{"compound": "NiBrCl", "space_group": "Cc", "method": "rev-vdW-DF2", "mean atomic volume [Å³ per atom]": 23.5}
{"compound": "Nb2C", "space_group": "P-3m1", "method": "MACE-MPA-0 (machine-learned potential)", "mean atomic volume [Å³ per atom]": 14.1}
{"compound": "WMoO6", "space_group": "P4mm", "system": "-0.75% biaxial strain in the (001) plane", "method": "PET-MAD-S 1.6 (machine-learned potential)", "mean atomic volume [Å³ per atom]": 14.0}
{"compound": "Ti2Co3Al3", "space_group": "P-4m2", "system": "(001) in-plane biaxial strain of +0.75%", "method": "PET-OMat-S (machine-learned potential)", "mean atomic volume [Å³ per atom]": 13.4}
{"compound": "AgInAu2Sn", "space_group": "P3m1", "system": "at 4 GPa", "method": "DFT-PBE", "mean atomic volume [Å³ per atom]": 21.4}
{"compound": "Fe2Ni4GeSi", "space_group": "P4/mmm", "system": "(001) in-plane biaxial strain of +1%", "method": "DFT (LDA)", "mean atomic volume [Å³ per atom]": 10.7}
{"compound": "Sc4GaAl3N8", "space_group": "Pm", "system": "+1% [100] uniaxial strain", "method": "PET-OMAD-S (machine-learned potential)", "mean atomic volume [Å³ per atom]": 10.0}
{"compound": "Mo2As2O", "space_group": "R-3m", "system": "+1.5% [0001] uniaxial strain", "method": "DFT-r2SCAN", "mean atomic volume [Å³ per atom]": 20.2}
{"compound": "karrooite (MgTi2O5)", "space_group": "Cmcm", "system": "+1% biaxial strain in the (100) plane", "method": "DFT-PBEsol", "mean atomic volume [Å³ per atom]": 11.4, "observed": "unstrained MgTi2O5 (Cmcm): volume 11.37 Å³/atom (diffraction)"}
{"compound": "NaNbO3", "space_group": "R3c", "system": "+0.75% [0001] uniaxial strain", "method": "SevenNet-0 (machine-learned potential)", "mean atomic volume [Å³ per atom]": 12.6, "observed": "unstrained NaNbO3 (R3c): volume 11.93 Å³/atom (84 K, diffraction)"}
{"compound": "SnSi3O8", "space_group": "P2/m", "system": "(001) in-plane biaxial strain of -0.8%", "method": "rigid-ion Morse (force field)", "mean atomic volume [Å³ per atom]": 9.1}
{"compound": "Fe6PtNi", "space_group": "P-6m2", "method": "MACE-MPA-0 (machine-learned potential)", "mean atomic volume [Å³ per atom]": 12.5}
{"compound": "DyCo2As2", "space_group": "P3221", "method": "DFT-PBE", "mean atomic volume [Å³ per atom]": 17.3}
{"compound": "WO3", "space_group": "Pm-3m", "system": "-2% [001] uniaxial strain", "method": "rev-vdW-DF2", "mean atomic volume [Å³ per atom]": 13.5, "observed": "unstrained WO3 (P21/c): volume 13.22 Å³/atom (diffraction)"}
{"compound": "Si8CGe7", "space_group": "Amm2", "system": "+1% [100] uniaxial strain", "method": "GFN1-xTB (tight binding)", "mean atomic volume [Å³ per atom]": 21.3}
{"compound": "Mg2CuZnS4", "space_group": "P4mm", "method": "DFT-PBEsol", "mean atomic volume [Å³ per atom]": 16.1}